## TaWTe4 (P-6m2), -1% biaxial strain in the (0001) plane
rev-vdW-DF2 results
average volume per atom: 26 Å³ per atom

## Ga₃NSb₂ (#119)
PET-OMat-S (machine-learned potential) results
average volume per atom: 23 Å³ per atom

## PbSn₄Te₅ (#139)
DFT (LDA) results
average volume per atom: 31 Å³ per atom

## Ti₄MoN₅ (#166), (0001) plane strained biaxially by +2%
DFT-PBE results
average volume per atom: 10 Å³ per atom

## GeSi₄C (#44), +2% strain applied along the [001] axis
PET-OMat-S (machine-learned potential) results
average volume per atom: 17 Å³ per atom

## LaIrSi3 (I4mm), -0.75% biaxial strain in the (110) plane
vdW-DF-cx results
average volume per atom: 18 Å³ per atom
measured: unstrained LaIrSi3 (I4mm): volume 18.04 Å³/atom (diffraction)

## Cu
vdW-DF-cx results
average volume per atom: 11 Å³ per atom
measured: volume 11.49 Å³/atom (180 K, diffraction)

## K₄P₃Br₃ (#8)
DFT-PBE results
average volume per atom: 42 Å³ per atom